Simulation summary

KF [Fm-3m]
functional: PET-OMAD-S (machine-learned potential)
arithmetic mean of the Voigt and Reuss shear moduli: 17.92 GPa
VRH-averaged elastic modulus E: 45.14 GPa
elastic constant C11: 66.08 GPa
elastic constant C12: 13.94 GPa
elastic constant C44: 13.88 GPa
highest Γ-point phonon frequency of the simulation cell: 195.6 cm-1
experiment: shear modulus = 16.4 GPa, Young's modulus = 41 GPa, C11 = 64.8 GPa (single crystal, 300 K), C12 = 14.9 GPa (rock salt, single crystal), C44 = 12.5 GPa (cubic, single crystal, 298 K)

ZnSr₂P₂ [I4/mmm]
functional: PBEsol
electron effective mass: 0.42 m_e

wurtzite ZnO [P6₃mc]
functional: PBE0@PBE
calculated smallest valence-to-conduction band gap at the same k-point: 3.312 eV
experiment: band gap = 3.44 eV (0 K, direct)

half-Heusler SnNiHf [F-43m], P = 8 GPa
functional: PBEsol
V/N: 17.4 Å³ per atom
experiment: SnNiHf (F-43m) at ambient pressure: volume = 18.77 Å³/atom (diffraction)

In2AlN3 [P-3m1], -2.4% uniaxial strain along [0001]
functional: PBEsol
hole conductivity effective mass (directional harmonic mean): 0.699 m_e
arithmetic mean of the Voigt and Reuss shear moduli: 122.3 GPa
VRH-averaged elastic modulus E: 308.4 GPa
elastic constant C11: 371.8 GPa
elastic constant C12: 141.1 GPa

γ-CuTi-type AgZr, P = 3 GPa
functional: LDA
density of states within about 0.2 eV of the Fermi energy: 0.549 states/eV per atom
Fermi-surface average of v_F: 5.084 10⁵ m/s

ordered Ga₀.₅In₀.₅N [I-42d]
functional: PET-OMat-S (machine-learned potential)
formation enthalpy: -0.22 eV atom⁻¹

Sc3Rh2Au [P-3m1]
functional: rSCAN
density of states within about 0.4 eV of the Fermi energy: 0.592 states/eV per atom

ScKO₂ [R-3m]
functional: r2SCAN
calculated bandgap energy: 4.17 eV

AlBP₂ [R3m], ε_[11-20] = +2%, uniaxial
functional: PBEsol
cell length a: 3.513 angstrom
c: 17.82 angstrom
crystallographic density D_x: 2.578 g/cc
avg. NN distance r_NN: 2.077 angstrom
minimum first-shell coordination distance d_min of B: 1.966 angstrom
longest B bond length in the first coordination shell: 2.139 angstrom

NaCl-type MgSe
functional: PBEsol
arithmetic mean of the Voigt and Reuss shear moduli: 44.58 GPa
VRH-averaged elastic modulus E: 109.0 GPa
elastic constant C11: 127.9 GPa
elastic constant C12: 34.36 GPa
elastic constant C44: 43.18 GPa
highest Γ-point phonon frequency of the simulation cell: 223.0 cm-1

vacancy-ordered double perovskite SnRb₂Br₆ [Fm-3m]
functional: HSE06@PBE
calculated bandgap energy: 2.21 eV

RuTe2 [Pa-3]
functional: PET-OMAD-S (machine-learned potential)
polycrystalline longitudinal sound velocity: 4.753 km s⁻¹
shear sound speed (polycrystalline): 2.779 km s⁻¹
Debye temperature from elastic wave velocities: 328.4 K

CaC₂ [I4/mmm]
functional: PET-OMAD-S (machine-learned potential)
softest optical mode frequency at q = 0 (negative if unstable): 222.1 cm-1

V₂ZrHfN₄ [Cmmm]
functional: PBEsol
remark: not the ground state
V/N: 10.3 Å³ per atom

W3Ti2 [I4/mmm], on the lattice of W3Mo2
functional: PBEsol
density of states within about 0.2 eV of the Fermi energy: 1.137 states/eV per atom
unscreened plasma energy averaged over polarisation directions: 5.420 eV
in-plane Drude plasma frequency: 5.864 eV
Drude plasma energy ħω_p along the c axis: 4.401 eV
product of resistivity and electron mean free path, averaged over directions: 7.045 10⁻¹⁶ Ω m²
basal-plane resistivity scaling figure of merit (ρ_0λ): 5.893 10⁻¹⁶ Ω m²

zinc blende CdTe, +2% biaxial strain in (001), no Poisson relaxation
functional: LDA
remark: without LO-TO splitting
highest Γ-point phonon frequency: 139 cm-1
experiment: unstrained CdTe (F-43m): highest zone-centre phonon = 141 cm⁻¹ (Raman scattering)

cubic Na₃SbSe₄ [I-43m], +1.5% biaxial strain in (001), no Poisson relaxation
functional: HSE06@PBE
calculated bandgap energy: 2.03 eV

CuKTe [P4/nmm]
functional: r2SCAN
V/N: 27.1 Å³ per atom
experiment: CuKTe (P63/mmc): volume = 28.57 Å³/atom (diffraction)

NaCl-type BaSe, ε_[110] = -1%, uniaxial
functional: PBEsol
crystallographic density D_x: 5.114 g/cc
avg. NN distance r_NN: 3.272 angstrom
minimum first-shell coordination distance d_min of Ba: 3.272 angstrom
longest Ba bond length in the first coordination shell: 3.281 angstrom
mean transverse normal strain: 0.305 %
experiment: unstrained BaSe (B1, Fm-3m): density = 5.02 g/cm³

alpha-GeTe [R3m]
functional: PBEsol
bulk modulus B_0: 44 GPa
experiment: bulk modulus = 36.7 GPa (resonant ultrasound spectroscopy at room temperature)

kotulskite (PdTe)
functional: LDA
density of states within about 0.2 eV of the Fermi energy: 0.486 states/eV per atom
Fermi-surface average of v_F: 5.945 10⁵ m/s

Al3GaSb4 [P-43m]
functional: PBEsol
crystallographic density D_x: 4.540 g/cc
avg. NN distance r_NN: 2.661 angstrom
cell length a: 6.155 angstrom
Ga–neighbour distance averaged over the 4 closest atoms: 2.657 angstrom
Al–neighbour distance averaged over the 4 closest atoms: 2.668 angstrom

2H-CuGaO2 [P63/mmc]
functional: LDA
V/N: 10.5 Å³ per atom
experiment: CuGaO2 (R-3m): volume = 11.32 Å³/atom (diffraction)